Simulation summary

Crystal & Symmetry & Case & Method & Remark & Result & experimental value \\
\hline
rock salt gallium monotelluride & Fm-3m & - & AM05 & - & mean atomic volume 24.4 Å³ per atom & GaTe (C2/m): volume 29.94 Å³/atom (diffraction) \\
HfO (hafnium(II) oxide) & P-62m & - & DFT-r2SCAN & - & mean atomic volume 12.4 Å³ per atom & - \\
Zr3Pd4In2 & P-3m1 & at 6 GPa & DFT-PBEsol & - & mean atomic volume 17.2 Å³ per atom & - \\
Mg2Ge & P-62m & - & DFT (LDA) & - & density of electronic states g(E) within roughly 0.2 eV on either side of the Fermi level 0.226 states/eV per atom; relative energy vs. the Fm-3m polymorph 47.39 meV atom⁻¹ & - \\
As₄SO₇ & P-1 & - & sX-LDA & - & calculated E_g 3.68 eV & - \\
Rh₂MnIn & P4/mmm & 120° spiral magnetic order & WC & - & largest atomic spin magnetic moment 3.759 μ_B; energy relative to the ferromagnetically initialized state 34.28 meV per Mn atom & - \\
Si2HCl5 & P21/c & at 0.5 GPa & r2SCAN+D3(BJ) & doubtful & m_e* 2.19 m0 & - \\
AgIn₅ & P4/mmm & - & PET-OMAD-S (machine-learned potential) & without LO-TO splitting & highest-frequency Γ mode without LO–TO splitting 116 cm-1 & - \\
Zn₆SSe₂Te₃ & Pm & (001) in-plane biaxial strain of -1.5% & Stillinger-Weber (force field) & - & mean atomic volume 24.7 Å³ per atom & - \\
Cu₃Pd₃In₂SnSb & Pm & (001) in-plane biaxial strain of +1.5% & DFT-r2SCAN & doubtful & ΔE vs. the undeformed cell 4.171 meV atom⁻¹ & - \\
MnTe3 & P21/m & - & MS1 & - & density of electronic states g(E) within roughly 0.2 eV on either side of the Fermi level 0.480 states/eV per atom; spin polarization near the Fermi level 39.03 %; largest atomic spin magnetic moment 3.178 μ_B & - \\
PtPdNi₂SiGe₃ & Pm & [001] axis strained uniaxially by -2.4% & DFT-PBEsol & - & mean atomic volume 14.2 Å³ per atom & - \\